Simulation summary

We ran GGA-PBEsol on hcp Hf (space group P63/mmc) (shear strain of +3% between the [0001] and [11-20] directions) and found that its average distance from each atom to its closest neighbor is 3.058 angstrom, its d_min(Hf–first shell) is 3.058 angstrom and its first-shell Hf bond distance (max.) is 3.160 angstrom.
We ran r²SCAN on ordered Hf0.5Zr0.5C (space group P-6m2) and found that its mass density is 8.094 g/cm³, its average distance from each atom to its closest neighbor is 2.229 angstrom, its a is 3.861 angstrom, its cell parameter along the c axis is 4.669 angstrom and its avg. NN distance at the Zr site (4 neighbors) is 2.255 angstrom.
We ran GGA-PBEsol on rocksalt MgSe (under uniaxial strain of +3% in the [110] direction) and found that its atomic volume is 20.6 Å³ per atom.
When PbSe (Fm-3m) is measured, the smallest direct gap is 0.29 eV (rocksalt, 300 K). We ran B3PW91 on B1 PbSe and found that its calculated Eg^dir is 1.131 eV.
We ran GGA-PBEsol on KYS2 (space group R-3m) and found that its Voigt–Reuss–Hill shear modulus is 30.04 GPa, its E_Hill is 74.29 GPa, its C11 is 96.52 GPa, its C12 is 25.87 GPa and its C13 is 25.78 GPa.
Measurements on BN (F-43m) at ambient pressure find a volume of 5.91 Å³/atom (diffraction). When w-BN (space group P63mc) (at p = 16 GPa) is calculated with GFN1-xTB (tight binding), the atomic volume is 5.7 Å³ per atom.
We ran MS2 on Li2CuGe (space group F-43m) (same cell size and shape as Li2AuGe) and found that its near-Fermi-level density of states (DOS, window half-width ≈ 0.2 eV) is 0.284 states/eV per atom and its ⟨vF⟩ is 8.860 10⁵ m/s.
When LaLuV2O8 (space group I-4m2) is calculated with HSE, the calculated bandgap is 4.42 eV.
When Lu (space group P63/mmc) is calculated with r²SCAN, the ⟨vF⟩ is 3.012 10⁵ m/s, the direction-averaged Drude plasma frequency is 4.094 eV, the bare in-plane plasma frequency ωp,ab is 3.412 eV, the intraband plasma energy for polarisation parallel to the c axis is 5.197 eV, the ⟨ρλ⟩ (orientational average) is 10.14 10⁻¹⁶ Ω m² and the in-plane ρλ product is 15.45 10⁻¹⁶ Ω m².
Experiment gives InN (P63mc) a volume of 15.39 Å³/atom (diffraction). When rocksalt InN (space group Fm-3m) is calculated with PET-OMat-S (machine-learned potential), the atomic volume is 13.1 Å³ per atom.
In the lab, ZnO (P63mc) at ambient pressure shows a = 3.25, c = 5.206 Å and a density of 5.6 g/cm³ (pigment). We ran GGA-PBEsol on wurtzite ZnO (space group P63mc) (at 4 GPa) and found that its a is 3.210 angstrom, its cell parameter along the c axis is 5.180 angstrom, its mass density is 5.847 g/cm³, its average distance from each atom to its closest neighbor is 1.956 angstrom, its d_min(Zn–first shell) is 1.956 angstrom and its first-shell Zn bond distance (max.) is 1.963 angstrom.
We ran MEAM (force field) on rocksalt NbC (under uniaxial strain of -1.2% in the [110] direction) and found that its lowest zone-centre optic mode frequency (negative when imaginary) is 520.8 1/cm.
Experimentally, SrTe (Fm-3m) at ambient pressure has a smallest direct gap of 3.6 eV (optical spectroscopy). We ran HSE06@PBE on rock-salt SrTe (space group Fm-3m) (at 4 GPa) and found that its calculated Eg^dir is 3.017 eV.
When Ta2Mo2CN (space group I-4m2) is calculated with MACE-MPA-0 (machine-learned potential), the formation energy per atom is -0.39 eV atom⁻¹.
We ran GGA-PBEsol on TaZr2TiN4 (space group P4/mmm) and found that its formation energy per atom is -1.68 eV atom⁻¹.
We ran GGA-PBEsol on YGaN2 (space group P-4m2) and found that its atomic volume is 14.4 Å³ per atom.
When CoMoSi4 (space group P4/mmm) is calculated with GGA-PBE, the near-Fermi-level density of states (DOS, window half-width ≈ 0.2 eV) is 0.237 states/eV per atom.
We ran r²SCAN on B2 AuZn (space group Pm-3m) and found that its near-Fermi-level density of states (DOS, window half-width ≈ 0.2 eV) is 0.209 states/eV per atom.
When ZnInAlO4 (space group R3m) is calculated with PBE+D4+U, the atomic volume is 11.2 Å³ per atom.
Experimentally, GaAs (F-43m) has a band gap of 1.4 eV (zincblende). We ran GW (G0W0@PBEsol) on zinc-blende GaAs (space group F-43m) and found that its calculated bandgap is 1.26 eV.
Experiment gives Ta (Im-3m) at ambient pressure a bulk modulus of 200 GPa (298 K, isothermal). We ran GGA-PBEsol on Ta (space group Im-3m) (at p = 4 GPa) and found that its bulk modulus B0 is 224 GPa.
We ran GGA-PBEsol on CoAl (space group Pm-3m) (same cell size and shape as IrAl) and found that its net spin moment is 0.00 Bohr magnetons per atom.
We ran HSE06@PBE on SrPbSe2 (space group P4/mmm) and found that its calculated bandgap is 1.21 eV.
We ran r²SCAN on CsCl-type MgRh (space group Pm-3m) and found that its formation energy per atom is -0.47 eV atom⁻¹.